Simulation summary

Compound; Symmetry; experiment; Method; Result
InTeI; P2_1/c; volume = 38.96 Å³/atom (diffraction); r²SCAN+D3(BJ); atomic volume 36.5 A^3/atom
SnGe3; P3m1; -; DFT-r2SCAN; density of states within about 0.4 eV of the Fermi energy 0.095 states/eV per atom